Calculated properties

Task: estimate the DFT (LDA) result for IrF4 in Fdd2 (pressurized to 2.5 GPa) (remark: doubtful: the smearing may have much effect on the result).
Answer: net magnetization 0.21 μB per atom

Q: What does WC give for Ni3Pd in Imm2?
A: The net magnetization is 0.56 μB per atom.
In the lab, Ni0.75Pd0.25 (alloy, Fm-3m) shows a saturation moment per atom of 0.59 μB.

Q: What does hybrid DFT (HSE06) give for LiOsCl6 in R-3?
A: The net magnetization is 0.38 μB per atom.

Task: estimate the v2-sregTM result for NiTa2O6 in Cmmm (remark: not the ground state).
Answer: net magnetization 0.22 μB per atom